Calculations on CsNbO3 (space group R3m) with hybrid DFT (HSE06) yield a calculated minimum vertical band gap of 4.690 eV.
With evGW0@r2SCAN, we obtain for InGa3As4 (space group Pm) (fixed InGa3P4 cell) a calculated minimum vertical band gap of 1.601 eV. In experiments on In0.25Ga0.75As (alloy, F-43m), the band gap is 1.18 eV (film, strained on GaAs, optical measurement).
Calculations on KTaO3 (space group Cmmm) with DFT (PBEsol) yield a calculated minimum vertical band gap of 2.797 eV. In the lab, KTaO3 (Pm-3m) shows a smallest direct gap of 4.35 eV (single crystal, spectroscopic ellipsometry).
Calculations on defect chalcopyrite ZnGa2Te4 with revPBE0 yield a calculated minimum vertical band gap of 2.583 eV. Experiment gives it a band gap of 1.35 eV (defect chalcopyrite, 298 K, structure assignment uncertain).
With B1WC, we obtain for InAl3N4 (space group Amm2) (-2.4% [100] uniaxial strain, lateral dimensions fixed) a calculated minimum vertical band gap of 3.093 eV.
With hybrid DFT (HSE06), we obtain for MgPbSeS (space group P1) a calculated minimum vertical band gap of 2.489 eV.
Calculations on ZrS2 (space group R-3m) (-1% isotropic strain within the (0001) plane) with HSE06+D3(BJ) yield a calculated minimum vertical band gap of 2.487 eV.
Calculations on Ge2BiAsTe5 (space group Cm) with LAK (remark: doubtful: the gap is so narrow that the bands may be crossed or inverted) yield a calculated minimum vertical band gap of 0.288 eV.
Calculations on Ba2SH2 (space group P-3m1) with hybrid DFT (HSE06) yield a calculated minimum vertical band gap of 3.432 eV.
With MGGAC, we obtain for Ga4NP2As (space group P-4m2) a calculated minimum vertical band gap of 1.121 eV.
Calculations on BaMgB2O5 (space group C2) (-1% isotropic strain within the (100) plane) with hybrid DFT (HSE06) yield a calculated minimum vertical band gap of 6.455 eV, a total energy per atom referenced to zero strain of 0.922 meV per atom and an average in-plane stress (σxx + σyy)/2 (tensile > 0) of -1.122 GPa.
Calculations on Mg2CdZn2S5 (space group R3m) with hybrid DFT (HSE06) yield a calculated minimum vertical band gap of 3.051 eV.
With hybrid DFT (HSE06), we obtain for Ba4MgSe5 (space group R-3m) a calculated minimum vertical band gap of 2.955 eV and a hole effective mass (harmonic mean over directions) of 0.625 m₀.
Calculations on Ga2CS (space group P-4m2) (fixed Al2CS cell) with DFT (r2SCAN) yield a calculated minimum vertical band gap of 2.191 eV.
Calculations on YScIn2N4 (space group R-3m) (pressurized to 15 GPa) with GW (G0W0 from r2SCAN) yield a calculated minimum vertical band gap of 3.329 eV.
With DFT (LDA), we obtain for Cs2ScCl5 (space group P4/mmm) a calculated minimum vertical band gap of 3.445 eV.
With DFT (PBEsol), we obtain for In2AlP2As (space group Cm) (pressurized to 1 GPa) a calculated minimum vertical band gap of 0.870 eV.
With DFT (PBEsol), we obtain for Mg3N2 (space group R-3c) (+1% axial strain in the [0001] direction) a calculated minimum vertical band gap of 1.218 eV. As measured, unstrained Mg3N2 (anti-bixbyite, Ia-3) has a band gap of 2.8 eV.
Calculations on Mg2STe (space group P3m1) (+1.5% isotropic strain within the (0001) plane) with CAM-B3LYP yield a calculated minimum vertical band gap of 5.115 eV, a total energy per atom referenced to zero strain of 3.283 meV per atom and an average in-plane stress (σxx + σyy)/2 (tensile > 0) of 1.248 GPa.
Calculations on Cu2ZnZrSe4 (space group I-42m) with optB88-vdW yield a calculated minimum vertical band gap of 0.738 eV.
Calculations on AgZnVO4 (space group I-4) with DFT (LDA) yield a calculated minimum vertical band gap of 2.049 eV.
Calculations on hexagonal Li3P (pressurized to 12 GPa) with HSE06@PBE yield a calculated minimum vertical band gap of 2.777 eV.
With GFN1-xTB (tight binding), we obtain for B2PAs (space group I-42d) (-1.5% axial strain in the [110] direction) a calculated minimum vertical band gap of 1.560 eV.
With HSE12+SOC, we obtain for In3Al2P3Sb2 (space group R3m) (+1.5% [11-20]/[0001] shear strain) a calculated minimum vertical band gap of 0.215 eV, a total energy per atom referenced to zero strain of 0.575 meV per atom and a shearing stress (τ) of 0.457 GPa.
With MN12-L, we obtain for AgCuHgGeS4 (space group I-4) a calculated minimum vertical band gap of 0.183 eV.
With r2SCAN+D3(BJ), we obtain for NaLiCdTiO4 (space group I-4) (+3% biaxial strain in the (001) plane, other dimensions held) a calculated minimum vertical band gap of 3.997 eV.
With M06, we obtain for ZnAl2SiN4 (space group I-42m) a calculated minimum vertical band gap of 5.768 eV.
With RS-DDH, we obtain for Cs3RbAuI2Cl (space group Pm) a calculated minimum vertical band gap of 5.285 eV.
Calculations on MgCN2 (space group P63/mmc) (+2.25% [1-100]/[0001] shear strain) with hybrid DFT (HSE06) yield a calculated minimum vertical band gap of 5.422 eV.
With TM, we obtain for Sc4InAlN6 (space group Amm2) a calculated minimum vertical band gap of 0.829 eV.
With DD-RSH-CAM+SOC, we obtain for Ba2Ag5SbSe5S (space group Cm) a calculated minimum vertical band gap of 1.722 eV.
Calculations on MgZn5Se6 (space group Pmm2) with RS-DDH yield a calculated minimum vertical band gap of 2.680 eV.